DFT (PBEsol) gives cubic double perovskite Sr₂ZnMoO₆ (biaxially strained by +2.25% in the (110) plane) an energy relative to the unstrained cell of 9.183 meV/atom and a mean in-plane stress, positive in tension of 5.334 GPa.

DFT (PBE) gives trigonal ordered Ti₀.₅Hf₀.₅C (space group P3m1) (remark: doubtful: it includes the strain energy of another functional's geometry) a formation energy of -0.63 eV/atom.

DFT (PBE) predicts that a 2D slab of W₂SnS₅Se (remark: doubtful) has a work function of 5.46 eV.

MACE-MPA-0 (machine-learned potential) predicts that monoclinic Pd₃AgCu₂Sn₂ (space group Pm) (remark: without LO-TO splitting) has a highest zone-center phonon of 175 cm-1.

PET-OMat-S (machine-learned potential) predicts that rhombohedral MnOsPtGa (space group R3m) has a formation energy of -0.19 eV/atom.

PBE+D3(BJ) predicts that monoclinic Bi₂SeTe₂ (space group C2/m) has a volume of 30.7 Å³/atom.

DFT (PBE) predicts that W4Mo (space group R-3m) (+1% biaxial strain in the (0001) plane) has a density of states within about 0.2 eV of the Fermi level of 0.459 states/eV per atom.

DFT (PBEsol) predicts that a 2D slab of BiSbBr₆ has a theoretical band gap of 2.53 eV.

HSE06@PBE gives trigonal Ga₂AlP₃ (space group P3m1) (ordered P3m1 structure with 17% unlike-atom pairs) a theoretical smallest direct gap of 2.338 eV.

DFT (PBE) gives orthorhombic Sr₂Cu₃InO₇ (space group Pmmm) (+1% [001] uniaxial strain) a volume of 12.7 Å³/atom.

PET-OMAD-S (machine-learned potential) gives ZrTiC2 (space group C2/m) a bulk modulus of 227 GPa.

revPBE predicts that a 2D slab of SnSSe has an electron affinity of 4.92 eV.

GW (G0W0@PBE) predicts that trigonal ordered MoS₁.₅Se₀.₅ (space group P3m1) (-1% [1-100] uniaxial strain) (remark: doubtful) has a theoretical smallest direct gap of 1.795 eV.

PBE+D3(BJ) predicts that trigonal NbWTa₂Se₈ (space group P3m1) (at 6 gigapascals) has a volume of 19.2 Å³/atom.

PET-OMat-S (machine-learned potential) gives orthorhombic Mn₂InB₂ (space group Cmmm) a lowest optical phonon at the zone centre (negative if imaginary) of 94.25 cm⁻¹.

WC predicts that monoclinic ZrSi₂O₆ (space group C2) has a hole mass (harmonic mean over directions) of 4.316 m_e.

When unstrained GaP (F-43m) is measured, the highest zone-centre phonon is 364.2 cm⁻¹ (far-infrared ellipsometry). DFT (PBE) predicts that hexagonal gallium(III) phosphide (GaP) (space group P6₃mc) (in the unit cell of GaAs) (remark: without LO-TO splitting) has a highest zone-center phonon of 300 cm-1.

DFT (PBE) gives tetragonal Ba₂ZrTe₄ (space group I4/mmm) (biaxially strained by -2.4% in the (001) plane) an energy relative to the unstrained cell of 10.67 meV/atom and a mean in-plane stress, positive in tension of -1.895 GPa.

As measured, InN (P63mc) has a volume of 15.39 Å³/atom (diffraction). PBEsol+D3(BJ) predicts that B1 indium(III) nitride has a volume of 12.2 Å³/atom.

hybrid DFT (HSE06) predicts that orthorhombic ordered Ge₀.₅Si₀.₅O₂ (space group Imm2) (at 7.5 gigapascals) has a theoretical smallest direct gap of 6.251 eV.

LDA+SOC gives hexagonal MoSeTe (space group P-6m2) (+4.5% shear, axes [11-20] and [0001]) a theoretical smallest direct gap of 0.351 eV.

DFT (PBE) gives cubic CuIn₂O₄ (space group Fd-3m) a lowest optical phonon at the zone centre (negative if imaginary) of 73.47 cm⁻¹.

PBE+D3(BJ) predicts that rhombohedral PbGeBi₂ (space group R3m) (remark: doubtful: it relaxed to a cell whose proportions differ from the given one's by over 8%) has a formation energy of 0.19 eV/atom.

DFT (PBEsol) gives beta-zinc metaphosphate (+1% [100] uniaxial strain) an energy relative to the unstrained cell of 0.176 meV/atom and a uniaxial stress, positive in tension of 0.715 GPa.

DFT (PBE) gives monoclinic PtPdIn₂ (space group C2/m) (in the unit cell of PtPdCd₂) a density of states within about 0.2 eV of the Fermi level of 0.307 states/eV per atom and a mean Fermi velocity of 9.149 10⁵ m/s.

SevenNet-l3i5 (machine-learned potential) predicts that tetragonal LiCuGa₂Se₄ (space group I-4) has a shear modulus (Hill average) of 19.05 GPa, a Young's modulus (Hill average) of 49.95 GPa, an elastic constant C11 of 60.01 GPa, an elastic constant C12 of 34.79 GPa, an elastic constant C13 of 36.38 GPa and an elastic constant C33 of 61.48 GPa.

As measured, Cd0.5Zn0.5S0.5Se0.5 (wurtzite, P63mc) has a band gap of 2.43 eV (film, 300 K, optical transmission). DFT (LDA) predicts that trigonal ordered Cd₀.₅Zn₀.₅S₀.₅Se₀.₅ (space group P3m1) has a theoretical band gap of 1.08 eV.

PET-OMat-S (machine-learned potential) gives monoclinic B₃PAsSb (space group Cm) (remark: without LO-TO splitting) a highest zone-center phonon of 752 cm-1.

SevenNet-0 (machine-learned potential) gives AuCu3Sn4 (space group P2/m) a bulk modulus of 81 GPa.

DFT (LDA) predicts that L12 CuPt₃ (space group Pm-3m) (+1.2% shear, axes [110] and [001]) has a density of states within about 0.2 eV of the Fermi level of 0.773 states/eV per atom and an energy relative to the unstrained cell of 0.777 meV/atom.

PET-OMat-S (machine-learned potential) gives rhombohedral indium sulphide (In₂S₃) (space group R-3c) an elastic constant C44 of 16.40 GPa.

DFT (LDA) predicts that tetragonal K₂CdF₂I₂ (space group P4/mmm) has a formation energy of -2.26 eV/atom.